First-principles data

Task: estimate the DFT (PBE) result for a sheet of CaZnCl4 (+0.75% biaxial strain in its plane).
Answer: ionization energy 7.91 eV

Task: estimate the WC result for Ga<sub>2</sub>AlN<sub>2</sub>P (space group P3m1).
Answer: density of states within about 0.4 eV of the Fermi level 0.064 states/eV per atom

Q: What does GW (G0W0 from LDA) give for Li<sub>3</sub>Sb (space group Fm-3m)?
A: The theoretical smallest direct gap is 3.133 eV.
As measured, Li3Sb (Fm-3m) has a smallest direct gap of 3.1 eV (film, optical).

Task: estimate the DFT (PBE) result for PtPb<sub>2</sub> (space group P31m).
Answer: mean distance to the nearest neighbour 2.853 Å, lattice constant a 6.657 Å, lattice constant c 6.202 Å and mean distance from the Pb site to its 3 nearest neighbours 2.867 Å

Task: estimate the hybrid DFT (HSE06) result for an atomically thin sheet of ordered WS<sub>1.5</sub>Se<sub>0.5</sub>.
Answer: theoretical band gap 2.30 eV

Q: What does GW (G0W0 from PBE) give for BiTaO<sub>4</sub> (space group Cmmm)?
A: The theoretical smallest direct gap is 2.873 eV.
Experimentally, BiTaO4 (P-1) has a band gap of 2.77 eV (powder, UV-visible diffuse reflectance).

Q: What does GW (G0W0 from PBE) give for PbCaZr2O6 (space group Cmmm)?
A: The theoretical smallest direct gap is 3.880 eV.

Q: What does DFT (PBEsol) give for Mg<sub>3</sub>PAs (space group Cmme) (uniaxially strained by +2.4% along [001], zero transverse strain)?
A: The energy relative to the unstrained cell is 3.966 meV/atom and the uniaxial stress, positive in tension is 2.354 GPa.

Task: estimate the PET-OMat-S (machine-learned potential) result for MgHgCu3S5 (space group R3m).
Answer: shear modulus (Hill average) 14.92 GPa, Young's modulus (Hill average) 41.68 GPa, Poisson's ratio (Hill average) 0.396, longitudinal speed of sound in a polycrystal 4.288 km/s, transverse speed of sound in a polycrystal 1.777 km/s and elastic Debye temperature 219.7 K

Q: What does SevenNet-l3i5 (machine-learned potential) give for Sr<sub>2</sub>TiPbO<sub>6</sub> (space group Amm2)?
A: The lowest optical phonon at the zone centre (negative if imaginary) is 56.70 cm⁻¹.

Task: estimate the mBJ result for Li7Ag2N3 (space group R-3m) (+3.6% shear strain between [1-100] and [0001]).
Answer: theoretical smallest direct gap 2.243 eV

Q: What does DFT (r2SCAN) give for Cs<sub>2</sub>Mn<sub>3</sub>SiF<sub>12</sub> (space group R-3m)?
A: The largest spin moment on one atom is 4.620 μB.

Q: What does SCAN give for Cd<sub>2</sub>ZnO<sub>3</sub> (space group P-6m2)?
A: The density of states within about 0.4 eV of the Fermi level is 0.135 states/eV per atom.

Q: What does DFT (PBEsol) give for TiCo<sub>6</sub>Ge<sub>3</sub>Si<sub>3</sub> (space group P3m1) ((0001) biaxial strain, ε = -1%)?
A: The magnetic moment is 0.02 μB per atom.

Q: What does mBJ give for LaYIn<sub>2</sub>O<sub>6</sub> (space group P3m1) (under an applied pressure of 3 GPa)?
A: The hole mass (harmonic mean over directions) is 4.629 m_e.

Q: What does DFT-LDA give for W<sub>2</sub>MoO<sub>9</sub> (space group P4/mmm) (remark: doubtful: it includes the strain energy of another functional's geometry)?
A: The formation energy is -2.34 eV per atom.

Q: What does DFT (PBE) give for HfWO<sub>5</sub> (space group Pm) ((100) biaxial strain, ε = +3%) (remark: doubtful)?
A: The density of states within about 0.2 eV of the Fermi level is 0.088 states/eV per atom.

Task: estimate the DFT (r2SCAN) result for AcCl<sub>3</sub> (space group P6<sub>3</sub>/m) (using the AcBr<sub>3</sub> cell parameters).
Answer: electron effective mass 1.37 electron masses

Q: What does LAK give for Ge<sub>2</sub>ZrTiO<sub>6</sub> (space group Fm-3m) (remark: doubtful)?
A: The hole mass (harmonic mean over directions) is 1.626 m_e.

Q: What does optB86b-vdW give for Ga<sub>2</sub>AsBi (space group P-4m2) (under an applied pressure of 1 GPa)?
A: The density of states within about 0.2 eV of the Fermi level is 0.421 states/eV per atom and the mean Fermi velocity is 9.911 10⁵ m/s.

Q: What does hybrid DFT (HSE06) give for Ge<sub>2</sub>BiSbTe<sub>5</sub> (space group P1) (ordered, space group P1, 56% unlike pairs)?
A: The theoretical band gap is 0.45 eV.

Q: What does PET-OMat-S (machine-learned potential) give for Li<sub>2</sub>CoRhO<sub>4</sub> (space group C2/m)?
A: The bulk modulus is 126 GPa.

Task: estimate the PET-OMat-S (machine-learned potential) result for cubic ScN ((001) biaxial strain, ε = -3%).
Answer: lowest optical phonon at the zone centre (negative if imaginary) 180.8 cm⁻¹

Task: estimate the PET-OMat-S (machine-learned potential) result for Ta<sub>3</sub>Cr<sub>3</sub>N<sub>4</sub> (space group P4mm).
Answer: shear modulus (Hill average) 138.7 GPa, Young's modulus (Hill average) 357.6 GPa, elastic constant C11 509.2 GPa, elastic constant C12 249.3 GPa, elastic constant C13 146.6 GPa and elastic constant C33 464.3 GPa